Task: estimate the PBEsol+DMFT result for Co2Zr (space group Fd-3m).
Answer: largest paramagnetic-state d-shell local moment at long times 0.213 μ_B, maximum equal-time d-shell moment 1.471 μ_B and quasiparticle mass enhancement 1/Z 1.390

Q: What does BEEF-vdW give for W2La8Te4SeS (space group C2/m)?
A: The mean atomic volume is 32.3 Å^3/atom.

Q: What does PBEsol+DMFT give for ZnAgCr4O8 (space group F-43m)?
A: The largest paramagnetic-state d-shell local moment at long times is 2.798 μ_B and the maximum equal-time d-shell moment is 2.978 μ_B.

In experiments on C10H6B2F4N4 (C2/m) at ambient pressure, the volume is 11.02 Å³/atom (295 K, diffraction).
Q: What does r²SCAN+rVV10 give for C10H6B2F4N4 (space group C2/m) (P = 6 GPa)?
A: The mean atomic volume is 8.4 Å^3/atom.

Q: What does vdW-DF-cx give for CoFeBaO6 (space group P312) (P = 1.5 GPa)?
A: The mean atomic volume is 13.0 Å^3/atom.

Q: What does Stillinger-Weber (force field) give for Zn5Cd2Se7 (space group R3m)?
A: The elastic tensor component C44 is 24.19 GPa, the Poisson's ratio (Hill) is 0.296, the longitudinal wave velocity of the polycrystalline aggregate is 4.325 km/s, the polycrystalline transverse sound velocity is 2.330 km/s and the Debye temperature ΘD from the average sound velocity is 268.1 K.

Q: What does r²SCAN-L give for MoNi7 (space group Fm-3m)?
A: The spin polarization near EF is -30.66 % and the maximum site-projected spin moment is 0.803 μ_B.

Experiment gives Fe3C (orthorhombic, Pnma) a formation enthalpy of 24 kJ/mol.
Task: estimate the PET-OMat-S (machine-learned potential) result for Fe3C (space group R-3c).
Answer: heat of formation 0.03 eV atom⁻¹